Calculated properties

Al₃In₂P₂Sb₃ (R3m) was studied in PBEsol, where its volume equals 27.5 Å³ per atom.
Cu₄Li₃NaS₄ (C2/m) was studied in PET-OMat-S+D3(BJ) (machine-learned potential) (remark: doubtful: it relaxed to a cell whose proportions differ from the given one's by over 8%), where its volume equals 13.9 Å³ per atom.
Within r²SCAN, TiZrBa₂N₄ (P4mm) is found to have a lowest optical phonon at the zone centre (negative if imaginary) of 79.28 cm⁻¹.
CdPb₃S₂Se₂ (R3m) (ε_[112̄0] = -1.5%, uniaxial) was studied in PBEsol, where its lowest optical phonon at the zone centre (negative if imaginary) equals 40.21 cm⁻¹.
Al₂Zn₂CaBa (P3̄m1) was studied in PET-OMAD-S (machine-learned potential), where its shear modulus (Hill average) equals 26.65 GPa, its Young's modulus (Hill average) equals 65.96 GPa, its elastic constant C11 equals 95.69 GPa, its elastic constant C12 equals 23.95 GPa, its elastic constant C13 equals 20.68 GPa and its elastic constant C33 equals 63.07 GPa.
Within r2SCAN+D3(BJ), Ti₅ZrTe₄ (Cmmm) is found to have a mean distance from Ti to its 10 nearest neighbours of 2.981 Å.
WMo (Amm2) was studied in r²SCAN, where its electron-phonon coupling constant λ equals 0.329 and its electrons' mean free path at 300 K equals 15.33 nm.
SrBa₄Te₅ (R3̄m) was studied in rev-vdW-DF2, where its calculated smallest direct gap equals 2.040 eV.
Within HSE06, GaIn₄P₃Sb₂ (R3m) is found to have a volume of 28.2 Å³ per atom.
GaIrV (I4mm) was studied in HSE06, where its energy of formation equals -0.52 eV per atom.
Zn₃Cd₂S₂Se₃ (Imm2) ((001)-plane biaxial strain: +1.5%, cell clamped out of plane) was studied in r²SCAN, where its static permittivity equals 10.0.
bromellite (beryllium monoxide) (biaxially strained by -0.75% in the (112̄0) plane) was studied in SCAN, where its volume equals 6.7 Å³ per atom. In the lab, unstrained BeO (P63mc) shows a volume of 6.90 Å³/atom (diffraction).
Y3Ag3ZrTe8 (R-3m) was studied in PBEsol, where its bulk modulus equals 49 GPa.
IrCo₃GeSi₃ (R3) was studied in mBEEF (remark: doubtful: it includes the strain energy of another functional's geometry), where its energy of formation equals -0.45 eV per atom.
Ge₂PtSe₅S (Cm) was studied in r2SCAN-L, where its hole mass (harmonic mean over directions) equals 0.546 m_e.
Ru₂BaAsP (I4mm) was studied in r²SCAN, where its density of states within about 0.2 eV of the Fermi level equals 0.338 states/eV per atom, its Drude plasma energy (mean over directions) equals 3.131 eV, its Drude plasma energy (in the basal plane) equals 3.442 eV, its Drude plasma energy (along c) equals 2.389 eV, its resistivity times mean free path, ρλ (mean over directions) equals 25.18 10⁻¹⁶ Ω m² and its resistivity times mean free path, ρλ (in the basal plane) equals 21.69 10⁻¹⁶ Ω m².